{"formula": "rhombohedral ordered Hf0.8Zr0.2N", "sg": "No. 166", "xc": "PBEsol", "a-axis lattice constant [Å]": 3.184, "unit-cell parameter c [Å]": 39.02, "ρ_calc [g/cm3]": 12.73, "mean nearest-neighbour distance [Å]": 2.241, "shortest Zr nearest-neighbour distance [Å]": 2.290, "longest Zr–neighbour distance in the first coordination sphere [Å]": 2.290}
{"formula": "tetragonal Ba2VTaO6", "sg": "No. 123", "xc": "MACE-MPA-0 (machine-learned potential)", "minimum optical phonon frequency ω_min at the Γ point (imaginary modes negative) [cm-1]": 73.15}
{"formula": "Sc4InN5", "sg": "I4/mmm", "xc": "PET-MAD-S 1.6+D3(BJ) (machine-learned potential)", "volume per atom [A^3/atom]": 11.4}
{"formula": "trigonal InAl2N3", "sg": "No. 156", "xc": "revPBE", "remark": "doubtful: it includes the strain energy of another functional's geometry", "ΔE_f [eV atom⁻¹]": -0.64}
{"formula": "trigonal Li2MnF6 (lithium hexafluoromanganate(IV))", "sg": "No. 164", "xc": "HSE03", "largest on-site spin moment [μ_B]": 2.900}
{"formula": "cubic CrAl3", "sg": "No. 221", "case": "lattice parameters set to CrIr3 values", "xc": "PBEsol", "minimum optical phonon frequency ω_min at the Γ point (imaginary modes negative) [cm-1]": 258.9}
{"formula": "cubic Au (gold)", "sg": "No. 225", "case": "+3% (001) biaxial strain", "xc": "PBE", "remark": "doubtful", "strain energy per atom [meV per atom]": 2.090}
{"formula": "trigonal GaAl2B3N6", "sg": "No. 156", "case": "+3% shear, axes [11-20] and [1-100]", "xc": "PBEsol", "remark": "without LO-TO splitting", "maximum zone-center phonon frequency (no LO-TO splitting) [cm-1]": 1207}
{"formula": "rhombohedral BiSb3Te6", "sg": "No. 160", "case": "(0001) biaxial strain, ε_∥ = +1.5%, ε_⊥ = 0", "xc": "PET-OMat-S+D3(BJ) (machine-learned potential)", "strain energy per atom [meV per atom]": 3.468, "average of the two in-plane principal stresses (tension taken as positive) [GPa]": 1.133}
{"formula": "monoclinic ordered In0.625Ga0.375Te0.375Se0.625", "sg": "No. 8", "case": "-3% strain applied along the [010] axis", "xc": "PBE+D3(BJ)", "hole effective mass m_h* harmonically averaged over directions [m0]": 0.124, "strain energy per atom [meV per atom]": 5.150, "axial stress under uniaxial loading (tensile positive) [GPa]": -1.879}
{"formula": "rhombohedral Sb2Te3 (antimony telluride)", "sg": "No. 166", "case": "+1.5% (0001) biaxial strain", "xc": "PBE+D3(BJ)", "volume per atom [A^3/atom]": 31.9, "expt.": "unstrained Sb2Te3 (R-3m): volume = 31.24 Å³/atom (diffraction)"}
{"formula": "orthorhombic ordered W0.75Mo0.25Se2", "sg": "No. 25", "case": "+3% (010) biaxial strain", "xc": "rev-vdW-DF2", "hole effective mass m_h* harmonically averaged over directions [m0]": 0.789, "strain energy per atom [meV per atom]": 23.61, "average of the two in-plane principal stresses (tension taken as positive) [GPa]": 5.944}